{"formula": "CaMg2S3", "sg": "Immm", "xc": "HISS", "calculated lowest direct band-gap energy E_dir [eV]": 4.834, "directional harmonic mean hole mass ⟨1/m_h*⟩⁻¹ [m0]": 0.541}
{"formula": "AuHS", "sg": "Aem2", "case": "sheet, 3 layers", "xc": "HSE06+D3", "calculated lowest direct band-gap energy E_dir [eV]": 3.042}
{"formula": "Br6Ge2Pb", "sg": "C2/m", "xc": "HSE06", "calculated lowest direct band-gap energy E_dir [eV]": 3.037}
{"formula": "Sb6Se4Te5", "sg": "C2/m", "xc": "r2SCAN+D3(BJ)", "remark": "doubtful: the gap is so narrow that the bands may be crossed or inverted", "calculated lowest direct band-gap energy E_dir [eV]": 0.037}
{"formula": "CaSn2Te3(10-10)", "sg": "P-3m1", "case": "film 15.4 angstroms in thickness", "xc": "WC", "calculated lowest direct band-gap energy E_dir [eV]": 0.742}
{"formula": "Al2InN4Sc(010)", "sg": "C2/m", "case": "film 6.1 angstroms in thickness", "xc": "HISS", "calculated lowest direct band-gap energy E_dir [eV]": 2.022}
{"formula": "CaBi2F8", "sg": "I4/mmm", "case": "(101) surface, 10.0 Å film", "xc": "GW (G0W0 from r2SCAN)", "calculated lowest direct band-gap energy E_dir [eV]": 7.735}
{"formula": "Cu2SnCl6", "sg": "R-3", "case": "sheet, 2 layers", "xc": "HSE06+D3", "calculated lowest direct band-gap energy E_dir [eV]": 2.388}
{"formula": "CaSnF6", "sg": "Fm-3m", "case": "(001) surface, 8.4 Å film", "xc": "HSE12s", "calculated lowest direct band-gap energy E_dir [eV]": 8.180}
{"formula": "AgSe2Y", "sg": "P-3m1", "xc": "r2SCAN+D3(BJ)-ATM", "calculated lowest direct band-gap energy E_dir [eV]": 1.796}
{"formula": "Ba2HfOS3(010)", "sg": "Immm", "case": "film 5.0 angstroms in thickness", "xc": "HSEsol", "calculated lowest direct band-gap energy E_dir [eV]": 3.670}
{"formula": "scheelite-type NaO4Re(001)", "case": "film 8.7 angstroms in thickness", "xc": "SCAN", "calculated lowest direct band-gap energy E_dir [eV]": 3.863}
{"formula": "Li2SiZn(0001)", "sg": "P63/mmc", "case": "film 4.1 angstroms in thickness", "xc": "HISS", "calculated lowest direct band-gap energy E_dir [eV]": 0.454}
{"formula": "Mo2Se3Te", "sg": "P2/m", "case": "sheet, N = 3 layers", "xc": "HSE06+D3", "calculated lowest direct band-gap energy E_dir [eV]": 1.658, "experimental value": "Mo2Se3Te (alloy, P63/mmc): optical gap 1.42 eV (1 layer, photoluminescence peak)"}
{"formula": "Cd2OTe", "sg": "I-42d", "xc": "r2SCAN", "remark": "doubtful: the gap is so narrow that the bands may be crossed or inverted", "calculated lowest direct band-gap energy E_dir [eV]": 0.184}
{"formula": "W2S3Te", "sg": "C2/m", "case": "sheet, 1 layer", "xc": "r2SCAN-L", "calculated lowest direct band-gap energy E_dir [eV]": 1.661}